DFT results

According to PBEsol, Sc$_{6}$AsSe$_{5}$ [C2/m] has an E$_{form}$ of -1.66 eV per atom.

At the PBEsol level, Sc$_{2}$InC MAX phase shows an E$_{form}$ of -0.59 eV per atom.

At the r2SCAN level, CdBeS2 [I-42d] shows an E$_{form}$ of -0.98 eV per atom.

At the rev-vdW-DF2 level, SbAsTeSe$_{2}$ [R3m] shows an E$_{form}$ of -0.17 eV per atom.

At the r2SCAN+rVV10 level, In$_{8}$Te$_{3}$Se$_{16}$S [I4/m] shows an E$_{form}$ of -0.45 eV per atom.

According to r2SCAN, pilsenite (Bi$_{4}$Te$_{3}$) [R$\bar{3}$m] has an E$_{form}$ of -0.20 eV per atom.

According to r2SCAN+U, BaLu7W8O32 [P1] has an E$_{form}$ of -2.89 eV per atom.

According to r2SCANh, Be$_{16}$Ge$_{8}$Si$_{8}$BiP$_{31}$ [P1] has an E$_{form}$ of -0.37 eV per atom.

According to HSE06, Ra4In6O13 [Iba2] has an E$_{form}$ of -1.90 eV per atom.

At the PBEsol level, Mg2Co3Si [R-3m] shows an E$_{form}$ of -0.27 eV per atom.

According to r2SCAN, WIr11 [P-3m1] (no spin) has an E$_{form}$ of -0.10 eV per atom.

According to r2SCANh, Ba$_{12}$Sr$_{4}$MnTi$_{15}$O$_{48}$ [Cm] has an E$_{form}$ of -3.38 eV per atom.

At the r2SCAN+rVV10 level, La$_{2}$Sn$_{2}$O$_{7}$ [P2$_{1}$/c] shows an E$_{form}$ of -2.68 eV per atom. When La2Sn2O7 (Fd-3m) is measured, the formation enthalpy is -3091 kJ/mol (drop solution calorimetry with the oxides' enthalpies).

At the r2SCAN level, NiIr3 [I4/mmm] (no spin) shows an E$_{form}$ of 0.02 eV per atom.

At the r2SCAN level, Heusler Ni$_{2}$VAl shows an E$_{form}$ of -0.40 eV per atom.

At the HSE06 level, defect chalcopyrite ZnAl$_{2}$Se$_{4}$ shows an E$_{form}$ of -0.99 eV per atom.

According to r2SCAN+rVV10, Sc$_{3}$AlSi$_{2}$ [Cmcm] has an E$_{form}$ of -0.74 eV per atom.

According to r2SCAN, Ca2Cu7Al3 [P2/m] has an E$_{form}$ of -0.26 eV per atom.

At the r2SCAN level, Gd$_{3}$(BO$_{3}$)$_{2}$(OH)$_{3}$ [Cc] shows an E$_{form}$ of -2.78 eV per atom.

According to r2SCAN+rVV10, La$_{3}$CrN$_{5}$ [I4/mcm] has an E$_{form}$ of -1.48 eV per atom.

At the r2SCAN+rVV10 level, Ga$_{3}$AlO$_{6}$ [P$\bar{1}$] shows an E$_{form}$ of -2.45 eV per atom.

According to r2SCANh, Cd3Se2S [Cc] has an E$_{form}$ of -0.81 eV per atom.

According to r2SCAN+rVV10, YAg2 [I4/mmm] has an E$_{form}$ of -0.31 eV per atom. In experiments on it, the formation enthalpy is -79.8 kJ/mol (high-temperature direct synthesis calorimetry).

According to optB86b-vdW, SnIrSe [P2$_{1}$/c] has an E$_{form}$ of -0.39 eV per atom.

According to r2SCAN, Gd$_{24}$Ga$_{7}$BO$_{48}$ [Cm] has an E$_{form}$ of -3.36 eV per atom.

At the r2SCAN level, PdZr7O16 [P1] shows an E$_{form}$ of -3.27 eV per atom.

At the r2SCAN level, Ir$_{5}$Ge$_{7}$ [I4mm] shows an E$_{form}$ of -0.27 eV per atom.

At the r2SCAN level, ScRhSi$_{2}$ [Pnma] shows an E$_{form}$ of -0.95 eV per atom.

At the r2SCAN level, hexagonal GdPdAl shows an E$_{form}$ of -0.85 eV per atom.

At the r2SCANh level, BiCd$_{2}$SbO$_{6}$ [R3] shows an E$_{form}$ of -1.38 eV per atom.

At the r2SCAN level, Na$_{4}$AlZrSi$_{2}$O$_{8}$(PO$_{4}$) [Cc] shows an E$_{form}$ of -2.83 eV per atom.

According to HSE06, CsInP$_{2}$S$_{7}$ [C2] has an E$_{form}$ of -0.62 eV per atom.